Computed values

Calculations on BaSrTi2O6 (BST 50/50) (Pm) with GGA-PBEsol yield a m_e* of 0.64 mₑ.
Calculations on AuB4C4Li3 (P2/m) with r²SCAN yield a density of states within about 0.4 eV of the Fermi energy of 0.061 states/eV per atom.
With WC, we obtain for AlIr4Ni2Pt (R-3m) a density of states within about 0.2 eV of the Fermi energy of 1.306 states/eV per atom.
Calculations on Ag2GeIn2S6 (Cc) (+2.25% [010]/[001] shear strain) with HSEsol yield a theoretical bandgap of 1.8 eV. In the lab, unstrained Ag2GeIn2S6 (Cc) shows an optical gap of 1.96 eV (single crystal, 300 K).
Calculations on Cu2HfSe4Zn (I-4) with MACE-MPA-0 (machine-learned potential) yield an elastic constant C44 of 18.32 GPa.
Calculations on Hf2NiRu (P4/mmm) (ε_biax = +1% in the (001) plane) with LDA+SOC yield a density of states within about 0.2 eV of the Fermi energy of 0.716 states/eV per atom.
With CHGNet 0.3.0 (machine-learned potential), we obtain for HgCr2S4 (Fd-3m) (+0.5% uniaxial strain along [001]) an atomic volume of 20 Å³ per atom.
With PBE+U, we obtain for LaLiMn2O6 (Pmc2_1) a total magnetic moment per atom of 0.6 μ_B/atom.
Calculations on CMg2Mn6N (P4/mmm) with PET-OMat-S (machine-learned potential) yield an E_f of -0.1 eV per atom.
With GGA-PBE, we obtain for MnNi3 (P4/mmm) (+0.8% axial strain in the [001] direction) an atomic volume of 11 Å³ per atom. As measured, unstrained MnNi3 (Pm-3m) has a volume of 11.60 Å³/atom (diffraction).
Calculations on CrFePdPt (Pmm2) with SevenNet-0 (machine-learned potential) yield an ω_max(Γ) of the simulation cell of 197.4 cm-1.
With DFT-LDA, we obtain for cubic germanium(II) selenide a B_0 of 68 GPa. When GeSe (Pnma) is measured, the bulk modulus is 37.9 GPa.